| Formula | Symmetry | System | Method | Result | experiment |
|---|---|---|---|---|---|
| cubic Sr2Si | Fm-3m | - | GLLB-SC | theoretical Eg^dir 1.221 eV | - |
| LaHS2 | P21/m | - | PBEsol+D3 | theoretical Eg^dir 2.116 eV | - |
| AgCuMgSiTe4 | I-4 | - | HSE06 | theoretical Eg^dir 1.510 eV; directional harmonic mean hole mass ⟨1/mh*⟩⁻¹ 0.296 mₑ | - |
| Rb4AgH5 | R-3m | - | PBEsol | theoretical Eg^dir 1.260 eV | - |
| rutile GeO2 | - | under +4.5% shear between [001] and [110] | B3LYP | theoretical Eg^dir 3.638 eV; strain energy per atom 8.891 meV atom⁻¹; shear stress component 6.621 GPa | unstrained GeO2 (rutile, P42/mnm): band gap = 4.68 eV (10 K, optical absorption) |
| MgHg2ZnSe4 | R3m | - | HISS | theoretical Eg^dir 1.310 eV; directional harmonic mean hole mass ⟨1/mh*⟩⁻¹ 0.243 mₑ; shear modulus (VRH average) 19.65 GPa; aggregate Young's modulus Y (VRH) 52.82 GPa; elastic stiffness coefficient c11 87.35 GPa; elastic stiffness coefficient c12 42.74 GPa | - |
| YBiO2I2 | P4mm | +3% biaxial strain in the (001) plane, other dimensions held | evGW@r2SCAN | theoretical Eg^dir 3.705 eV | - |
| Ba3Sr4O7 | Immm | -2.4% uniaxial strain parallel to [001] | PBEsol0+SOC | theoretical Eg^dir 4.408 eV | - |
| ZrSe2 | Pnma | - | HSE06 | theoretical Eg^dir 0.573 eV | ZrSe2 (P-3m1): smallest direct gap = 1.61 eV |
| Pb2OSe | I-42d | - | mTASK | theoretical Eg^dir 1.347 eV | - |
| Mg2ZnO3 | I4/mmm | - | HSEsol | theoretical Eg^dir 5.088 eV | - |
| NaLuTe2 | R-3m | - | HSE06 | theoretical Eg^dir 3.257 eV | - |